Simulation summary

crystal & space group & case & experimental value & method & remark & result \\
\hline
W3NbS4Te4 & Pm & - & - & PBE+D3(BJ) & - & density of electronic states g(E) within roughly 0.4 eV on either side of the Fermi level 0.370 states/eV per atom \\
ordered Sn₀.₅Ge₀.₅O₂ & Cmmm & applied [001]–[010] shear of +5.4% & - & MACE-MPA-0 (machine-learned potential) & - & total energy per atom referenced to zero strain 8.194 meV/atom; τ 4.345 GPa \\
Sr₂PVO₆ & P4/mmm & - & - & MACE-MPA-0 (machine-learned potential) & - & volume 11.5 A^3/atom \\
Li₂SbAsO₆ & R-3 & R-3 ordering, 100% unlike pairs & - & r2SCAN meta-GGA & doubtful & directional harmonic mean hole mass ⟨1/mh*⟩⁻¹ 3.315 mₑ \\
AgMoP₂Se₆ & C2 & - & - & GGA-PBEsol & doubtful: it includes the strain energy of another functional's geometry & E_form -0.11 eV per atom \\
ordered AlSb₀.₂₅As₀.₇₅ & P-43m & +1.5% (001) biaxial strain & - & LDA+SOC & - & volume 24.1 A^3/atom \\
Li2ZnSnS4 & Pmn21 & - & - & SCAN & doubtful: it includes the strain energy of another functional's geometry & E_form -1.04 eV per atom \\
ordered Cd₀.₈Zn₀.₂Te & Cm & (001) in-plane biaxial strain of -1.5%, no out-of-plane cell relaxation & - & Stillinger-Weber (force field) & - & total energy per atom referenced to zero strain 4.833 meV/atom; half-trace of the in-plane stress tensor (compression negative) -1.618 GPa \\
PtSn2 & P31m & on the lattice of PtBi2 & - & GGA-PBE & - & density of electronic states g(E) within roughly 0.4 eV on either side of the Fermi level 0.577 states/eV per atom \\
TiTaNbCo9 & Amm2 & - & - & TPSS & doubtful: it includes the strain energy of another functional's geometry & E_form -0.21 eV per atom \\
SnGeTi2O8 & P3 & at 3 GPa & - & DFT-LDA & - & me* 1.90 mₑ \\
YGaN₂ & P-4m2 & - & - & r2SCAN meta-GGA & - & calculated minimum direct band gap 2.213 eV \\
PdRuCo₈ & P2/m & -1% (010) biaxial strain & - & GGA-PBEsol & - & unit-cell edge length a 6.095 Å; unit-cell parameter b 2.548 Å; cell parameter along the c axis 7.391 Å; volumetric mass density 10.18 g cm⁻³; mean nearest-neighbour (NN) spacing 2.419 Å; shortest Pd–neighbor distance in the first coordination shell 2.509 Å \\
Hg5ZnS5Se & P2 & - & - & GGA-PBEsol & - & volume 24.9 A^3/atom \\
Ba₂SrTi₃O₉ & P4/mmm & -1.5% axial strain in the [100] direction & - & r2SCAN meta-GGA & - & calculated minimum direct band gap 2.389 eV \\
cubic perovskite BaRuO3 & Pm-3m & at 6 GPa & BaRuO3 (3C cubic perovskite, Pm-3m) at ambient pressure: saturation moment per atom 0.16 μB & GGA-PBE & - & total magnetic moment per atom 0.24 μ_B/atom \\
CrPS₄ & - & sheet & - & GGA-PBE & - & highest spin magnetic moment among all atomic sites 3.127 μ_B \\
MnPtNi₆ & Fm-3m & - & - & GGA-PBEsol & - & total magnetic moment per atom 0.94 μ_B/atom \\
YScAl₂N₄ & Pmm2 & - & - & PW91 & - & me* 0.37 mₑ \\
ordered Mg₀.₂Zn₀.₈O & Cm & -3.6% (100) biaxial strain & - & GGA-PBE & - & total energy per atom referenced to zero strain 18.86 meV/atom; half-trace of the in-plane stress tensor (compression negative) -6.611 GPa \\
ordered InSe₀.₅S₀.₅ & - & sheet, in-plane εxx = εyy = +2% & - & GGA-PBE & without LO-TO splitting & highest-frequency Γ mode without LO–TO splitting 249 cm-1 \\
LiCdPtSn & F-43m & - & - & GGA-PBEsol & without LO-TO splitting & highest-frequency Γ mode without LO–TO splitting 301 cm-1 \\
BiTe & F-43m & - & BiTe (P-3m1): volume 33.89 Å³/atom (diffraction) & GFN1-xTB (tight binding) & - & volume 45.6 A^3/atom \\
CuCr2Se4 & Fd-3m & - & ordered moment 2.8079 μB (spinel, for Cr, 4.2 K, B site) & SCAN & - & density of electronic states g(E) within roughly 0.4 eV on either side of the Fermi level 0.297 states/eV per atom; spin polarization near the Fermi level 44.02 %; highest spin magnetic moment among all atomic sites 2.731 μ_B \\